Calculations on S3 Sb2 in P21/c, monoclinic with rVV10 yield a mean atomic volume of 26.6 Å³ per atom. Experimentally, S3 Sb2 (Pnma) has a volume of 24.33 Å³/atom (225 K, diffraction).
With r2SCAN+rVV10, we obtain for Al1 La1 O8 Ta2 in Cmmm, orthorhombic a mean atomic volume of 12.3 Å³ per atom.
With PET-OMat-S (machine-learned potential), we obtain for Cd3 S1 Se1 Te1 in Imm2, orthorhombic a mean atomic volume of 30.6 Å³ per atom.
With PET-MAD-S 1.6+D3(BJ) (machine-learned potential), we obtain for Au2BrI in P-421m a mean atomic volume of 29.4 Å³ per atom.
With HSE06, we obtain for La1 S1 Se1 Tl1 in R3m, rhombohedral a mean atomic volume of 31.0 Å³ per atom.
Calculations on B2 La1 Ru2 in Fddd, orthorhombic with TM yield a mean atomic volume of 14.9 Å³ per atom.
Calculations on Rb2ZnGeTe4 in I-42m with PET-OMAD-S (machine-learned potential) yield a mean atomic volume of 32.8 Å³ per atom.
Calculations on Al1 Hf1 Ir1 Ru1 in F-43m, cubic with WC yield a mean atomic volume of 15.2 Å³ per atom.
With PET-OMAD-S (machine-learned potential), we obtain for Cu1 Ru3 in Pmmm, orthorhombic a mean atomic volume of 12.9 Å³ per atom.
Calculations on ordered Ga2Te1.5Se1.5 in P1, triclinic (at 4 GPa) with r²SCAN yield a mean atomic volume of 26.1 Å³ per atom.
With TM, we obtain for H2 Pd1 Rb2 in I4/mmm, tetragonal a mean atomic volume of 22.6 Å³ per atom.
Calculations on Mo5 Ta1 V2 in I4/mmm, tetragonal with r²SCAN yield a mean atomic volume of 15.3 Å³ per atom.